First-principles data

rhombohedral BaIn2SnO6 (space group R-3, no. 148), fixed SrIn2SnO6 cell by DFT-PBEsol -> computed lowest direct bandgap 2.706 eV
monoclinic Cd2Sn2SiO8 (space group C2/m, no. 12) by DFT-PBEsol -> computed lowest direct bandgap 1.023 eV
tetragonal cesium lead bromide, uniaxial ε_[001] = -3%, ε_⊥ = 0 by r2SCAN+D3(BJ) -> computed lowest direct bandgap 2.180 eV
monoclinic K4NaLiB2P4 (space group Cm, no. 8), at p = 1 GPa by DFT-HSE06 -> computed lowest direct bandgap 2.679 eV, median optical excitation energy 5.144 eV
cubic MgMo5Se8 (space group F-43m, no. 216) by DFT-r2SCAN -> computed lowest direct bandgap 0.330 eV
monoclinic C8H10N2 (space group P21/c, no. 14), at p = 6 GPa by non-SCC DFTB+LJ (tight binding) -> computed lowest direct bandgap 7.805 eV
rhombohedral Sb2S2Se (space group R3m, no. 160) by v2-sregTM -> computed lowest direct bandgap 0.351 eV; vs experiment: Sb2S2Se (alloy, Pnma): band gap = 1.42 eV (film, optical transmission)
tetragonal lithium hexafluorotitanate (space group P42/mnm, no. 136), (100) biaxial strain, ε = +2.4% by HSE12 (remark: doubtful: the cell may not be fully relaxed) -> computed lowest direct bandgap 7.354 eV
monoclinic PbSbF5 (space group Cc, no. 9) by r2SCAN+rVV10 -> computed lowest direct bandgap 4.934 eV
tetragonal Hg2Pb3S4Se (space group I-4m2, no. 119) by sX-LDA -> computed lowest direct bandgap 1.099 eV
beta-PbO2 (space group P42/mnm), +2% biaxial strain in the (001) plane by DFT-HSE06 -> computed lowest direct bandgap 0.302 eV, median optical excitation energy 5.316 eV
rhombohedral La6MoO12 (space group R-3, no. 148) by B1WC -> computed lowest direct bandgap 3.921 eV